Calculated properties

At the HSE06 level, In$_2$Ga$_5$Sb$_7$ (P1) shows a calculated largest energy gap near the Fermi level of 0.673 eV and a calculated HOMO-LUMO energy gap ΔE$_{HL}$ of 0.673 eV.
At the PBEsol level, V$_2$In (I4/mmm) shows a D(E) averaged from about 0.2 eV below to about 0.2 eV above E$_F$ of 0.705 states/eV per atom, an avg. Fermi velocity v$_F$ of 3.465 10⁵ m/s, a Hill shear modulus of 90.95 GPa, a Hill Young's modulus E$_H$ of 226.2 GPa, a single-crystal elastic constant C11 of 248.4 GPa and a single-crystal elastic constant C12 of 118.5 GPa.
At the PBEsol level, Mg$_6$STe$_5$ (C2/m) shows a heat of formation of -0.9 eV/atom.
According to LDA, chalcopyrite MgSiP$_2$ has a volume per atom of 20 Å³/atom. When it is measured, the volume is 20.65 Å³/atom (diffraction).
According to r2SCAN+SOC, a neutral Sb vacancy in CaScSb (P4/nmm) (24-atom cell, from the pure elements) (remark: doubtful: it includes the strain energy of another functional's geometry) has a defect formation enthalpy ΔH$_f$ of 4.1 eV.
According to PBEsol, neutral V$_\text{Pt}$ (site 2 of 4) in Nb$_2$CrPt$_9$ (P4/mmm) (24-atom cell, from the pure elements) has a defect formation enthalpy ΔH$_f$ of 2.1 eV.
According to r2SCAN+SOC, BaCaLa (P4/nmm) has a volume per atom of 48 Å³/atom.
According to r2SCAN+SOC, neutral V$_\text{In}$ (8-fold site) in La$_9$Ru$_4$In$_5$ (I4/mmm) (36-atom cell) has a D(E) averaged from about 0.4 eV below to about 0.4 eV above E$_F$ of 0.779 states/eV per atom.